| Crystal | Space group | System | Method | Result | experimental value |
|---|---|---|---|---|---|
| Zn6S2Se3Te | No. 156 | - | GGA-PBEsol | calculated lowest direct band-gap energy E_dir 0.291 eV | - |
| LiMgTeI | No. 156 | - | HSE06 hybrid DFT | calculated lowest direct band-gap energy E_dir 3.554 eV | - |
| CsGaS2 | No. 166 | in the unit cell of CsScS2 | DD-PBE0 | calculated lowest direct band-gap energy E_dir 2.421 eV | - |
| Cd3In2O6 | No. 160 | in the unit cell of Mg3In2O6 | DD-r2SCANH | calculated lowest direct band-gap energy E_dir 2.211 eV | - |
| AlSiCN | P3m1 | - | HSE06 hybrid DFT | calculated lowest direct band-gap energy E_dir 5.425 eV | - |
| Mg2CdZn2S5 | No. 119 | - | OFR2 | calculated lowest direct band-gap energy E_dir 2.260 eV | - |
| Y2SnSe4 | No. 12 | - | HSE06 hybrid DFT | calculated lowest direct band-gap energy E_dir 1.898 eV | - |
| AgBiSnS4 | No. 74 | - | HSE06 hybrid DFT | calculated lowest direct band-gap energy E_dir 1.365 eV | - |
| ScAlCO | No. 186 | - | DD-RSH-CAM | calculated lowest direct band-gap energy E_dir 3.706 eV | - |
| CsAgPo | No. 129 | under biaxial strain of +2% in the (001) plane | r2SCAN+SOC | calculated lowest direct band-gap energy E_dir 0.278 eV | - |
| In3Ga2Al2P7 | No. 119 | - | HSE06 hybrid DFT | calculated lowest direct band-gap energy E_dir 2.108 eV | - |
| orthorhombic ZnGeN2 | Pna21 | +1% uniaxial strain along [100] | r2SCAN meta-GGA | calculated lowest direct band-gap energy E_dir 2.299 eV | unstrained ZnGeN2 (Pna21): band gap 3.42 eV (powder) |
| ordered Ge0.25Si0.75C | No. 115 | - | HISS | calculated lowest direct band-gap energy E_dir 2.830 eV | - |
| ilmenite-type MgGeO3 | R-3 | - | AK13 | calculated lowest direct band-gap energy E_dir 5.445 eV | MgGeO3 (Pbca): optical gap 5.68 eV (polycrystal, 295 K, diffuse reflectance) |
| LiCuGa2Se4 | No. 82 | uniaxially strained by +1.5% along [110] | r2SCAN meta-GGA | calculated lowest direct band-gap energy E_dir 1.327 eV | - |
| Ca2SiTe4 | No. 121 | - | HSE06 hybrid DFT | calculated lowest direct band-gap energy E_dir 2.284 eV | - |
| RbNa2SbO4 | No. 121 | under biaxial strain of +1% in the (001) plane | HISS | calculated lowest direct band-gap energy E_dir 5.334 eV | - |
| SnWMoS6 | Cm | +2% uniaxial strain along [010], other dimensions held | DD-PBE0 | calculated lowest direct band-gap energy E_dir 0.776 eV | - |
| Mg5ZnTe6 | P-31m | -2% uniaxial strain along [0001] | HSE06 hybrid DFT | calculated lowest direct band-gap energy E_dir 0.378 eV; energy relative to the unstrained structure 2.810 meV/atom; σ (uniaxial, tension positive) -1.744 GPa | - |
| AlB4N3P2 | No. 160 | - | TASK | calculated lowest direct band-gap energy E_dir 1.720 eV | - |
| RbHS | No. 11 | under biaxial strain of -0.75% in the (010) plane | r2SCAN meta-GGA | calculated lowest direct band-gap energy E_dir 3.695 eV | - |
| RbK4AuBi2 | No. 166 | - | HSE06 hybrid DFT | calculated lowest direct band-gap energy E_dir 1.083 eV | - |
| RbAlPH | No. 186 | under biaxial strain of +1.5% in the (0001) plane | HSE06 hybrid DFT | calculated lowest direct band-gap energy E_dir 3.400 eV; energy relative to the unstrained structure 3.355 meV/atom; ⟨σ_∥⟩ (tension positive) 1.616 GPa | - |
| LaSeCl | Pnma | on the lattice of LaTeCl | HSE06 hybrid DFT | calculated lowest direct band-gap energy E_dir 2.527 eV | - |
| chalcopyrite ZnSiP2 | I-42d | +1.5% biaxial strain in the (001) plane | r2SCAN meta-GGA | calculated lowest direct band-gap energy E_dir 1.404 eV | unstrained ZnSiP2 (I-42d): smallest direct gap 3.03 eV (80 K, thermoreflection) |
| AcScTeO6 | P312 | +1% uniaxial strain along [0001] | HSE06 hybrid DFT | calculated lowest direct band-gap energy E_dir 4.883 eV; energy relative to the unstrained structure 0.549 meV/atom; σ (uniaxial, tension positive) 1.209 GPa | - |
| Ti2Pt2GePb | No. 160 | - | HSE06 hybrid DFT | calculated lowest direct band-gap energy E_dir 1.533 eV | - |
| YSc4InN6 | P3m1 | - | DD-r2SCANH | calculated lowest direct band-gap energy E_dir 2.242 eV | - |
| InAl3P2As2 | No. 8 | - | HSE06 hybrid DFT | calculated lowest direct band-gap energy E_dir 2.526 eV | - |
| K2YO6I | Fm-3m | - | DD-PBE0 | calculated lowest direct band-gap energy E_dir 5.687 eV | - |
| SrZrRhAl | No. 216 | - | GGA-PBEsol | calculated lowest direct band-gap energy E_dir 0.821 eV | - |
| CaCdSi | No. 216 | in the unit cell of CaMgSi | HSE12s | calculated lowest direct band-gap energy E_dir 1.254 eV | - |